At the GGA-PBEsol level, Cd3Mg2S4Se (R3m, No. 160) (remark: doubtful) shows a mean electronic relative permittivity of 5.638 and a long-wavelength refractive index (mean over directions) of 2.374.
According to PET-OMat-S (machine-learned potential), ZrIr2Zn (P4/mmm, No. 123) (-0.75% biaxial strain in the (110) plane) has a volume of 15.7 Å³/atom.
At the PET-OMat-S (machine-learned potential) level, KTl2InBr4 (P2/m, No. 10) (-2.4% biaxial strain in the (100) plane) shows an energy relative to the unstrained cell of 2.435 meV/atom and a mean in-plane stress, positive in tension of -0.436 GPa.
At the DD-RSH-CAM level, ScMoN3 (Ama2) (+1.5% biaxial strain in the (100) plane) shows a computed smallest direct gap of 2.482 eV.
According to PBEsol+DMFT, YNiHgSn2 (I-4m2) has a largest lasting moment of a d shell in the paramagnet of 0.049 μB, a largest instantaneous moment of a d shell of 0.928 μB and a mass enhancement of the quasiparticles of 1.162.
At the MACE-MPA-0 (machine-learned potential) level, Pt5Sn2 (P4/mmm, No. 123) shows a volume of 18.0 Å³/atom.
According to PBEsol+D3(BJ), Hg2Ge2Bi3As (C2, No. 5) (remark: doubtful: it includes the strain energy of another functional's geometry) has a formation energy of 0.22 eV/atom.
At the vdW-DF3-opt1 level, InY2Ag (P4/mmm, No. 123) shows a density of states within about 0.2 eV of the Fermi level of 0.793 states/eV per atom, a mean Fermi velocity of 3.222 10⁵ m/s, a shear modulus (Hill average) of 31.05 GPa, a Young's modulus (Hill average) of 81.30 GPa, an elastic constant C11 of 96.45 GPa and an elastic constant C12 of 51.94 GPa.
At the r2SCAN meta-GGA level, Cu2Al2S3Te (C2, No. 5) shows a formation energy of -0.81 eV/atom.
At the GGA-PBEsol level, RhPt2Sn (P4/mmm, No. 123) (remark: without LO-TO splitting) shows a highest zone-center phonon of 203 cm-1.
At the SCAN level, Ta3Ti2CN4 (P-6m2, No. 187) shows a formation energy of -1.17 eV/atom.
At the PET-OMat-S (machine-learned potential) level, SrHgCu2As2 (P-3m1) shows a formation energy of -0.28 eV/atom.
At the r2SCAN meta-GGA level, HfSnO4 (I41/a) shows a highest zone-centre vibration of the computed cell of 737.3 cm⁻¹.
According to rSCAN, CaY2InN (P4/mmm, No. 123) has a volume of 22.5 Å³/atom.
According to HSE06 hybrid DFT, Na2HgSiSeTe3 (Cm) has a volume of 31.3 Å³/atom.
According to GGA-PBEsol, Co2Si (P-62m, No. 189) has a volume of 10.9 Å³/atom. Measurements on Co2Si (Pnma) find a volume of 10.89 Å³/atom (diffraction).
At the optB88-vdW level, SrRh2Sb2 (P3_221, No. 154) shows a density of states within about 0.4 eV of the Fermi level of 0.427 states/eV per atom.
At the HSE06 hybrid DFT level, Ca2TaO3 (C2/m, No. 12) (on the lattice of Ca2VO3) (remark: doubtful: a missing or small moment may come from starting with too little spin, or none) shows a density of states within about 0.4 eV of the Fermi level of 0.229 states/eV per atom.
According to r2SCAN+D3(BJ), ScTaB2 (Amm2, No. 38) has a density of states within about 0.2 eV of the Fermi level of 0.374 states/eV per atom, a mean Fermi velocity of 4.900 10⁵ m/s, a Drude plasma energy (mean over directions) of 4.656 eV and a resistivity times mean free path, ρλ (mean over directions) of 12.31 10⁻¹⁶ Ω m².
At the MACE-MPA-0 (machine-learned potential) level, K4LiI5 (R-3m, No. 166) shows a shear modulus (Hill average) of 4.42 GPa, a Young's modulus (Hill average) of 11.94 GPa, an elastic constant C11 of 16.82 GPa, an elastic constant C12 of 12.59 GPa, an elastic constant C13 of 9.78 GPa and an elastic constant C33 of 21.03 GPa.
According to EAM (force field), C16 Zr2Ni (+2.25% uniaxial strain along [110], other dimensions held) (remark: without LO-TO splitting) has a highest zone-center phonon of 254 cm-1.
At the r2SCAN meta-GGA level, Li2TlBiO4 (I-42m, No. 121) (remark: without LO-TO splitting) shows a highest zone-center phonon of 484 cm-1.
At the HSEsol level, TiNbGe (P-62m) shows a density of states within about 0.2 eV of the Fermi level of 0.415 states/eV per atom.
According to MACE-MPA-0+D3(BJ) (machine-learned potential), Mg2Zn3STe4 (R3m, No. 160) (+1% biaxial strain in the (11-20) plane) has an energy relative to the unstrained cell of 1.475 meV/atom and a mean in-plane stress, positive in tension of 0.836 GPa.
According to SevenNet-l3i5 (machine-learned potential), Ca2Cu4Te3Se (Cm) (at 6 GPa) (remark: without LO-TO splitting) has a highest zone-center phonon of 217 cm-1.
At the BEEF-vdW level, CaMnAs (P4/nmm, No. 129) shows a magnetic moment of 0.75 μB/atom.
According to r2SCAN+SOC, BaSi2 (P63/mmc) (on the lattice of SrSi2) has a density of states within about 0.4 eV of the Fermi level of 0.306 states/eV per atom.
According to r2SCAN meta-GGA, W3TiN4 (Pm, No. 6) has a volume of 11.5 Å³/atom.
At the GGA-PBEsol level, Cs2K2AuCl3 (P4/mmm, No. 123) shows a longitudinal speed of sound in a polycrystal of 2.589 km/s, a transverse speed of sound in a polycrystal of 1.398 km/s and an elastic Debye temperature of 138.4 K.
At the RS-DDH level, In3GaP2As2 (Amm2, No. 38) (+1.12% shear strain between [100] and [010]) shows a computed smallest direct gap of 0.601 eV.
According to HSE06 hybrid DFT, CsRbLiInH6 (P3m1, No. 156) has a computed smallest direct gap of 2.710 eV.
According to LAK, ScZrRuFe (F-43m) has a density of states within about 0.2 eV of the Fermi level of 0.465 states/eV per atom and a mean Fermi velocity of 5.903 10⁵ m/s.